Calculated properties

KLiTaNbO$_6$ (#146) / GGA-PBE / a-axis length: 5.624 angstrom / c lattice constant: 14.12 angstrom / ρ: 5.357 g/cc / avg. NN distance r$_{NN}$: 2.010 angstrom
GeSiO$_4$ (#65) / GGA-PBE (remark: without LO-TO splitting) / maximum zone-center phonon frequency (no LO-TO splitting): 851 cm^-1
BAlPSb (#160), pressurized to 4 GPa / rSCAN / D(E) averaged from about 0.2 eV below to about 0.2 eV above E$_F$: 0.278 states/eV per atom
LiC$_{12}$ (#191) / LDA / cell volume per atom: 8.3 Å³/atom
In$_3$GaN$_3$As (#38) / PET-OMAD-S (machine-learned potential) / formation enthalpy: -0.02 eV per atom
TaNb$_3$Co$_8$ (#160), -1.5% equibiaxial strain in (0001) / GGA-PBEsol / cell volume per atom: 12.0 Å³/atom
hexagonal CsMgCl3 (P63/mmc), +1.5% uniaxial strain along [0001] / GGA-PBE / cell volume per atom: 30.4 Å³/atom
alpha-MnTe, uniaxial strain ε = -0.5% along [1-100] / GGA-PBE / mean Fermi velocity ⟨v$_F$⟩: 2.914 10⁵ m/s / largest local spin magnetic moment μ$_{spin}$: 3.854 Bohr magnetons / total energy per atom referenced to zero strain: 0.122 meV per atom / applied uniaxial stress (σ > 0 for tension): -0.283 GPa; vs lab value: unstrained MnTe (NiAs type, P63/mmc): ordered moment 5 μB (for Mn)
GeSe$_2$ (#164) / PBE+D3(BJ) / D(E) averaged from about 0.2 eV below to about 0.2 eV above E$_F$: 0.286 states/eV per atom / mean Fermi velocity ⟨v$_F$⟩: 3.323 10⁵ m/s / Voigt–Reuss–Hill shear modulus: 17.61 GPa / E$_{VRH}$: 45.56 GPa / C11: 107.8 GPa / C12: 40.16 GPa; vs lab value: GeSe2 (amorphous): shear modulus 11 GPa, Young's modulus 27.5 GPa
Zn$_3$AsSb (#221) / GGA-PBEsol (remark: without LO-TO splitting) / maximum zone-center phonon frequency (no LO-TO splitting): 299 cm^-1
NbSSe, atomically thin sheet / GGA-PBE (remark: without LO-TO splitting) / maximum zone-center phonon frequency (no LO-TO splitting): 358 cm^-1
hexagonal InN / PBE+D3 (remark: without LO-TO splitting) / maximum zone-center phonon frequency (no LO-TO splitting): 541 cm^-1; vs lab value: InN (F-43m): highest zone-centre phonon 457 cm⁻¹ (film, Raman scattering)
CdZrN$_2$ (#166) / GGA-PBE / ρ: 7.313 g/cc / avg. NN distance r$_{NN}$: 2.304 angstrom / a-axis length: 3.339 angstrom / c lattice constant: 16.34 angstrom / average Cd-site bond length (6 nearest neighbors): 2.492 angstrom
SnO$_2$, atomically thin sheet / HSE06@PBE / E$_{vac}$ − E$_{VBM}$: 9.65 eV
InBNP (#187) / r²SCAN+D3(BJ) / cell volume per atom: 17.4 Å³/atom
wurtzite AlAs, using the GaAs cell parameters / GGA-PBEsol / bulk elastic modulus: 76 GPa; vs lab value: unstrained AlAs (F-43m): bulk modulus 77.2 GPa
WMoTe$_4$ (#187), -2.25% equibiaxial strain in (0001) / GGA-PBE / electron effective mass: 0.40 mₑ
CoNiIn (#156) / SevenNet-0 (machine-learned potential) / cell volume per atom: 14.0 Å³/atom
Y$_2$PdInSn$_4$ (#123) / GGA-PBEsol / ρ: 7.959 g/cc / avg. NN distance r$_{NN}$: 3.108 angstrom / a-axis length: 4.594 angstrom / c lattice constant: 8.639 angstrom / average In-site bond length (12 nearest neighbors): 3.247 angstrom
CdZnSSe (P3m1), -1.5% biaxial strain in the (0001) plane / LDA / total energy per atom referenced to zero strain: 3.841 meV per atom / mean in-plane stress (negative in compression): -1.732 GPa
cubic perovskite CsHgF3 (Pm-3m) / HSE06@PBE / calculated VBM–CBM gap: 2.58 eV
HfZrO$_4$ (#115), +1.2% equibiaxial strain in (001) / GGA-PBEsol / lowest zone-centre optic mode frequency (negative when imaginary): 65.69 cm^-1 / ⟨ε$_∞$⟩: 5.381
CaCu2P2 (I4/mmm) / PET-OMAD-S (machine-learned potential) / cell volume per atom: 15.1 Å³/atom
wurtzite GaN (#186) / GGA-PBE / C33: 355.7 GPa / C44: 87.57 GPa / Poisson's ratio (Voigt–Reuss–Hill average): 0.248 / Vickers hardness predicted by an empirical model: 15.32 GPa / longitudinal wave velocity of the polycrystalline aggregate: 7.191 km s⁻¹ / shear sound speed (polycrystalline): 4.160 km s⁻¹; vs lab value: C33 398 GPa (single crystal, 300 K), C44 105 GPa (wurtzite), Poisson's ratio 0.183 (298 K), Vickers hardness 12 GPa (wurtzite, single crystal, 2 N load, average, as-grown, Vickers indentation), longitudinal speed of sound 7.799 km/s (single crystal, average of measured single-crystal elastic constants), transverse speed of sound 4.44 km/s (from the single-crystal elastic constants)